When Zr2IrPtCu2Al2 [P-4m2] is calculated with HISS, the calculated band gap E_g is 0.0 eV.
We ran HSE06 on a (100) film of BaZn2Sb2 (about 13 Å thick (on the ordered crystal's own axes), with Cu for the outermost Zn) and found that its calculated band gap E_g is 0.0 eV.
When the (100) surface of Au2CuSn3 [C2/m] (13.0 Å film) is calculated with r2SCAN, the calculated band gap E_g is 0.0 eV.
We ran HSE06 on Al5P2As2Sb [R3m] and found that its calculated band gap E_g is 0.9 eV.
When Ge6SiC [Cm] is calculated with HSE06, the calculated band gap E_g is 0.0 eV.
When Zr2IClBr4 [Amm2, orthorhombic] is calculated with r²SCAN+D3(BJ) (remark: doubtful: the cells may differ in a second way, such as a distortion that only some of them made, so their differences needn't come from the stated change), the calculated band gap E_g is 0.4 eV.
When a (10-10)-oriented film of Sc2Co3Al (approximately 9 Å thick, indexed in the ordered unit cell, with Ir on the outermost Co sites) is calculated with HSE12s, the calculated band gap E_g is 0.0 eV.
When a (001) slab of Ta2Mo2C3 [C2/m, monoclinic] (10.4 Å slab) is calculated with r²SCAN+SOC, the calculated band gap E_g is 0.0 eV.
When SiGe2Sb3Te9 [Cm, monoclinic] is calculated with LDA, the calculated band gap E_g is 0.0 eV.
We ran WC on CoCuSn4 [R-3m] and found that its calculated band gap E_g is 0.0 eV.
When Ba3Zn2Ge4 [C2/m] is calculated with HSE06, the calculated band gap E_g is 0.0 eV.
We ran HSE06 on a (100) slab of Sc2CoSi2 [P4/mbm, tetragonal] (12.2 Å slab) and found that its calculated band gap E_g is 0.0 eV.
We ran PBEsol on a (11-20) slab of BaMg2Ag4Zn [R-3m, rhombohedral] (6.9 Å slab) and found that its calculated band gap E_g is 0.0 eV.
When a (100) slab of MnNiP [P4/nmm, tetragonal] (8.4 Å slab) is calculated with HSE06, the calculated band gap E_g is 0.0 eV.
When the (110) surface of Ti4RhAg [P4/mmm] (4.2 Å film) is calculated with PBEsol, the calculated band gap E_g is 0.0 eV.
When a (010) slab of Cd2HgO3 [Imm2, orthorhombic] (21.7 Å slab) is calculated with HISS+SOC, the calculated band gap E_g is 1.2 eV.
When a (010) slab of ordered Sc2S2.5Se0.5 [C2/m, monoclinic] (7.4 Å slab) is calculated with N12-SX, the calculated band gap E_g is 2.5 eV.
When a (11-20) slab of SrPb2Te3 [P-3m1, trigonal] (11.5 Å slab) is calculated with sX-LDA, the calculated band gap E_g is 1.1 eV.
When a (100) slab of Fe4Pt2Pd2Ni [C2/m, monoclinic] (5.4 Å slab) is calculated with PBEsol, the calculated band gap E_g is 0.0 eV.
When Co [P6/mmm, hexagonal] is calculated with PBEsol, the calculated band gap E_g is 0.0 eV. In experiments on Co (P63/mmc), the band gap is 0 eV (a metal, no gap).
When BiAs3S6 [P2_1/m, monoclinic] is calculated with optB86b-vdW, the calculated band gap E_g is 0.9 eV.
We ran PBEsol+DMFT on the (100) surface of TiPtAuCu [I-4m2] (9.7 Å film) and found that its calculated band gap E_g is 0.0 eV.
When the (010) surface of LaVOSe2 [C2/m] (3.9 Å film) is calculated with HSE06 (remark: doubtful), the calculated band gap E_g is 1.5 eV.
We ran HSE06 on a (100) slab of CaCu2Zn2 [I4/mmm, tetragonal] (6.2 Å slab) and found that its calculated band gap E_g is 0.0 eV.